Calculated properties

CsLi2AcF6 [Fm-3m]
functional: r²SCAN, of the electrons alone, at long wavelengths
refractive index n: 1.627
linear birefringence: 0.000

rhombohedral cesium lead trifluoride
functional: r²SCAN, of the electrons alone, at long wavelengths
refractive index n: 1.670
linear birefringence: 0.003
measured: CsPbF3 (Pm-3m): refractive index = 1.599 (powder, at 589 nm, grain immersion)

Na₅TaO₅ [C2/c]
functional: r²SCAN, of the electrons alone, at long wavelengths
refractive index n: 1.662
linear birefringence: 0.084

VReO6 [P1]
functional: r²SCAN, of the electrons alone, at long wavelengths
refractive index n: 2.555
linear birefringence: 0.862

NaHf₂N₃ [Immm]
functional: PBEsol, of the electrons alone, at long wavelengths
refractive index n: 3.073
linear birefringence: 0.433

BiGaO₃ [Pc]
functional: r²SCAN, of the electrons alone
refractive index n: 2.246
linear birefringence: 0.196

Ba₃In₂WO₉ [P-3m1]
functional: r²SCAN, of the electrons alone, at long wavelengths
refractive index n: 2.120
linear birefringence: 0.008

Lu3CuSiS7 [P63]
functional: r²SCAN, of the electrons alone, at long wavelengths
refractive index n: 2.638
linear birefringence: 0.048

aluminum antimonide (AlSb) [F-43m]
functional: r²SCAN, of the electrons alone
refractive index n: 3.195
linear birefringence: 0.000
measured: refractive index = 3.2 (298 K)

PZO (PbZrO₃) [R3c]
functional: r²SCAN, of the electrons alone, at long wavelengths
refractive index n: 2.348
linear birefringence: 0.053
measured: PbZrO3 (Pbam): refractive index = 2.18 (at 589 nm, middle principal value)

NaMoO2(PO4) [P21/c]
functional: r²SCAN, of the electrons alone, at long wavelengths
refractive index n: 1.795
linear birefringence: 0.134

La₂WO₆ [P2₁2₁2₁]
functional: r²SCAN, of the electrons alone, at long wavelengths
refractive index n: 2.100
linear birefringence: 0.033

Sr₅(AsO₄)₃Cl apatite
functional: r²SCAN, of the electrons alone, at long wavelengths
refractive index n: 1.726
linear birefringence: 0.001

Cu2ZnBr4 [P-42m]
functional: r²SCAN, of the electrons alone
refractive index n: 2.057
linear birefringence: 0.009

Rb₃LuGe₃O₉ [C2]
functional: r²SCAN, of the electrons alone, at long wavelengths
refractive index n: 1.656
linear birefringence: 0.013

potassium stannate (K₂SnO₃) [Pnma]
functional: r²SCAN, of the electrons alone, at long wavelengths
refractive index n: 1.714
linear birefringence: 0.123

RbBiHf₂O₆ [R3]
functional: r²SCAN, of the electrons alone, at long wavelengths
refractive index n: 2.120
linear birefringence: 0.105

ordered NaBa₀.₇₅Sr₀.₂₅H₃ [Pm]
functional: r²SCAN, of the electrons alone, at long wavelengths
refractive index n: 1.894
linear birefringence: 0.025

TiGeO₄ [I-4m2]
functional: r²SCAN, of the electrons alone, at long wavelengths
refractive index n: 2.204
linear birefringence: 0.024

PbZrS₃ [Pnma]
functional: PBEsol, of the electrons alone, at long wavelengths
refractive index n: 3.182
linear birefringence: 0.295

SrPb₃O₆ [R3]
functional: r²SCAN, of the electrons alone, at long wavelengths
refractive index n: 2.618
linear birefringence: 0.161

AcScO₃ [R-3c]
functional: r²SCAN, of the electrons alone, at long wavelengths
refractive index n: 2.131
linear birefringence: 0.052

Cu2GeS3 [Cmc21]
functional: r²SCAN, of the electrons alone
refractive index n: 3.197
linear birefringence: 0.213

Na₄Ti₃OsO₁₂ [Pc]
functional: PBEsol, of the electrons alone, at long wavelengths
refractive index n: 3.221
linear birefringence: 0.026